DFT results

Pd₄Cu₃In₂ (#12), (010) facet, 6.0 Å film
functional: r²SCAN
work function: 4.64 eV

MoW₅Si₂ (#115)
functional: MS2
calculated band gap: 0.00 eV

Al3GaPSb3 (Pm)
functional: r²SCAN
energy of formation: -0.28 eV/atom

SrLaAgS₂Te (#63), neutral point defect Te_S, 36-atom cell
functional: HSE
calculated widest gap near the Fermi level: 1.792 eV
calculated gap between filled and empty levels: 1.792 eV

PbSnSTe (#8), (010) facet, 6.4 Å film
functional: HISS
calculated smallest direct gap: 1.078 eV

Cd₃ZnS₂Te₂ (#156), neutral point defect Cd_Te (next to 4 Cd), 32-atom cell
functional: CAM-B3LYP
remark: doubtful
calculated widest gap near the Fermi level: 2.364 eV

Rh₂WO₆ (#136), vanadium substituting for W, 1 in 4
functional: GGA-PBEsol
substitution energy: -0.19 eV

La2SnO5 (Pbam)
functional: GGA-PBEsol
bulk modulus: 159 GPa

Ir3Si2 (P-3m1)
functional: r2SCAN-L
density of states within about 0.2 eV of the Fermi level: 0.203 states/eV per atom

Mo3InS3 (P63/m), (0001) surface, 4.4 Å film
functional: DFT-LDA
work function: 4.81 eV

W₂MoAl₃N₆ (#156), point defect In_Mo, 1 in 4
functional: r²SCAN
remark: doubtful: the cells may differ in a second way, such as a distortion that only some of them made, so their differences needn't come from the stated change
density of states within about 0.4 eV of the Fermi level: 0.288 states/eV per atom
spin polarisation near the Fermi level: -6.84 %
net spin moment of the cell: 3.691 μB
largest spin moment on one atom: 0.409 μB

Au₆InSb (#25)
functional: GGA-PBEsol
density: 16.01 g/cm³
mean distance to the nearest neighbour: 2.915 Å
mean distance from In to its 12 nearest neighbours: 2.953 Å
mean distance from Sb to its 12 nearest neighbours: 2.981 Å

CuBC₄N₄ (#215), point defect Ga_N, 1 in 16
functional: rMS-RPBEl
remark: doubtful: it includes the strain energy of another functional's geometry
substitution energy: 3.83 eV

U2CrN3 (Immm), (010) surface, 7.4 Å film
functional: TM
remark: doubtful
net moment: 0.64 μB/atom

Mn₄LiCo₇Si₄ (#38), middle pair
functional: r²SCAN
density of states within about 0.4 eV of the Fermi level: 0.403 states/eV per atom
spin polarisation near the Fermi level: 45.24 %
net spin moment of the cell: 36.05 μB
largest spin moment on one atom: 3.251 μB
interaction energy of the pair (negative for attraction): -0.071 eV

CaMn2I6 (P-31m)
functional: PBEsol+DMFT
largest lasting moment of a d shell in the paramagnet: 4.871 μB
largest instantaneous moment of a d shell: 4.884 μB

Cu₄Mg₂SiGeS₈ (#38)
functional: r²SCAN
volume: 18.9 Å³/atom

NaLiSiH₆ (#149), neutral point defect Vac_Li, 72-atom cell
functional: PBEsol+D3(BJ)
net spin moment of the cell: 1 μB
largest spin moment on one atom: 0.060 μB

YNi2In (P63/mmc), (10-10) surface, 11.3 Å film
functional: DFT-LDA
work function: 3.72 eV

Y4PdNi (C2/c), (001) surface, 5.1 Å film
functional: r2SCAN+rVV10
work function: 2.92 eV

RaWF₆ (#166), (112̄0) facet, 11.4 Å film
functional: r2SCAN+SOC
remark: doubtful: the gap is so narrow that the bands may be crossed or inverted
calculated smallest direct gap: 0.087 eV

PbSnSe₂ (#129), (100) facet, 6.5 Å film
functional: rev-vdW-DF2
ionization energy: 4.41 eV

Ga3Al4P6As (R3m), neutral Ga vacancy (next to 3 As and 1 P), 56-atom cell, from the pure elements
functional: vdW-DF-C09
remark: doubtful: it includes the strain energy of another functional's geometry
defect formation energy: 3.10 eV

V₃TaNb₂C₆ (#2), point defect Zr_Nb, 1 in 4
functional: r²SCAN
lattice constant a: 3.080 Å
lattice constant b: 5.284 Å
lattice constant c: 8.116 Å
mean distance from the doped site to its 6 nearest neighbours: 2.253 Å
change in volume per atom: 1.185 %

HfAu₂Zn, thin film exposing the (110) face, about 9 Å thick, with Zr for the outermost Hf
functional: optPBE-vdW
work function: 4.68 eV

Al₃PAs₂ (#186), point defect Si_As (site 1 of 2), 1 in 16
functional: GGA-PBEsol
remark: doubtful: the moment doesn't fit the electron count, so bands are partly filled on this k-mesh
net spin moment of the cell: 0.556 μB
largest spin moment on one atom: 0.115 μB

RhPt2Sn4 (C2/m)
functional: r2SCAN+rVV10
density of states within about 0.4 eV of the Fermi level: 0.341 states/eV per atom

Sr₂P₂O₇ (#12), (110) facet, 17.0 Å film
functional: vdW-DF-C09
remark: doubtful: it includes the strain energy of another functional's geometry
surface energy: 0.73 J/m2

IrPTe (#31), (010) facet, 9.8 Å film
functional: DFT-LDA
work function: 4.80 eV

Y₂CF₂ (#164), (112̄0) facet, 5.4 Å film
functional: GGA-PBEsol
electron affinity: 2.49 eV

SnS (#11), neutral point defect Vac_S, 32-atom cell
functional: DD-RSH-CAM+SOC
calculated widest gap near the Fermi level: 0.636 eV
calculated gap between filled and empty levels: 0.636 eV
measured: undoped SnS (alpha-SnS, orthorhombic Pnma): band gap 1.05 eV

ScAlTiO₅ (#36), point defect F_O (site 4 of 5), 1 in 30
functional: DD-RSH-CAM
calculated gap between filled and empty levels: 4.479 eV
net spin moment of the cell: 1 μB
largest spin moment on one atom: 0.901 μB